| compound | space group | system | functional | remark | result | observed |
|---|---|---|---|---|---|---|
| CoFeMn₂Ni₈ | P-31m, no. 162 | - | MACE-MPA-0 (machine-learned potential) | - | Hill-averaged shear modulus GH 80.34 GPa; VRH Young's modulus 207.1 GPa; elastic stiffness coefficient c11 278.6 GPa; elastic stiffness coefficient c12 119.2 GPa; elastic stiffness coefficient c13 82.53 GPa; elastic stiffness coefficient c33 348.1 GPa | - |
| CaORu₂S₅ | Cm, no. 8 | - | PBEsol | - | theoretical density 4.817 g cm⁻³; avg. NN distance rNN 2.153 angstrom; lattice parameter a 6.237 angstrom; unit cell dimension b 10.42 angstrom; cell parameter along the c axis 4.442 angstrom; conventional unit cell angle β 91.96 degrees | - |
| two-layer pseudowollastonite (CaSiO3) | C2/c | In substituting for Ca (site 2 of 2), 1 in 6 | r2SCAN | - | net spin magnetisation per cell 1 Bohr magnetons | - |
| N₂Te₃Y₄ (0 1 0) surface | C2/m, no. 12 | 8.1-Å-thick slab | HSEsol | - | theoretical min. direct gap 1.938 eV | - |
| S₄Zr₅ | I4/m, no. 87 | - | PET-OMat-S (machine-learned potential) | - | formation energy from the elements -1.3 eV per atom | - |
| tetragonal SiU₃ (1 0 1) surface | - | 4.8-Å-thick slab | PBEsol | - | near-Fermi-level density of states (DOS, window half-width ≈ 0.2 eV) 2.772 states/eV per atom | - |
| Ga4As3Bi | C2 | Al substituting for Ga (next to 2 As and 2 Bi), 1 in 24 | HSE06 | - | theoretical occupied-unoccupied gap 0.053 eV | - |
| HfLuO₅Sc | Cmc2₁, no. 36 | hafnium-site vanadium, 1 out of 4 | r2SCAN | - | net spin magnetisation per cell 1 Bohr magnetons; largest local spin magnetic moment μ_spin 0.821 Bohr magnetons | - |
| Ba4Ir2CuAu | Pm | - | PET-OMat-S (machine-learned potential) | - | ΔH_mix relative to Ba₂IrCu (R3m) and Ba₂IrAu (R3m) 8.641 meV per atom | - |
| Ta4MoCr | P4/mmm | neutral Mo vacancy, 24-atom cell, from the pure elements | OFR2 | doubtful: it includes the strain energy of another functional's geometry | defect formation energy 2.9 eV | - |
| Cu₅Pt₆Sb | - | (001) slab, film thickness ~12 Å, plane indexed on the ordered lattice, Ni replacing the outermost Cu atoms | SOGGA | - | work function φ 5.3 eV | - |
| CaPd2Au4 | I4/mmm | - | PET-MAD-S 1.6 (machine-learned potential) | without LO-TO splitting | highest Γ-point phonon frequency 213 1/cm | - |
| Al4N3P | Cmc21 | neutral H interstitial, 48-atom cell | HSE06 | - | displacement d_max of the most displaced host atom 0.117 angstrom | - |
| Mg2In9Ga | P4/mmm | Sn substituting for Mg, 1 in 4 | HSE06 | - | substitution energy 0.4 eV | - |
| CMn₂Zn (10-10) surface | P6₃/mmc, no. 194 | 4.9-Å-thick slab | r2SCAN | - | work function φ 4.2 eV | - |
| Cu₂IrSc₄Zn | R-3m, no. 166 | - | MACE-MPA-0 (machine-learned potential) | - | V/N 18 Å³/atom | - |
| KO₃Ta | Pm-3m, no. 221 | - | mTASK | - | theoretical width of the largest electronic gap close to EF 3.294 eV; theoretical occupied-unoccupied gap 3.294 eV | band gap = 3.5 eV (powder, diffuse reflectance) |
| Cd₃In₃Pd₂ | Amm2, no. 38 | - | r2SCAN | - | near-Fermi-level density of states (DOS, window half-width ≈ 0.4 eV) 0.298 states/eV per atom | - |
| YScCu2Te4 | P2/m | Ti substituting for Y, 1 in 4 | HSE06 | - | theoretical width of the largest electronic gap close to EF 0.785 eV; theoretical occupied-unoccupied gap 0.785 eV; net spin magnetisation per cell 1 Bohr magnetons; largest local spin magnetic moment μ_spin 1.018 Bohr magnetons | - |
| CGaV₂ MAX phase | - | vanadium-site ruthenium (Ru_V), 1 out of 16 | r2SCAN+rVV10 | - | near-Fermi-level density of states (DOS, window half-width ≈ 0.4 eV) 0.556 states/eV per atom | - |
| BrHOSr (0 1 0) surface | C2/m, no. 12 | 10.6-Å-thick slab | HISS | - | ionisation energy 7.3 eV | - |
| HgPH3 | P21/m | sheet, 3 layers | vdW-DF-cx | - | ionisation energy 4.9 eV | - |
| BaCu₂O₃ | Cmmm, no. 65 | - | r2SCAN | - | near-Fermi-level density of states (DOS, window half-width ≈ 0.4 eV) 0.301 states/eV per atom | - |
| AsHRb₂Zn | P2₁/m, no. 11 | zinc-site aluminum (AlZn), 1 out of 6 | MACE-MPA-0 (machine-learned potential) | - | substitution energy 0.2 eV | - |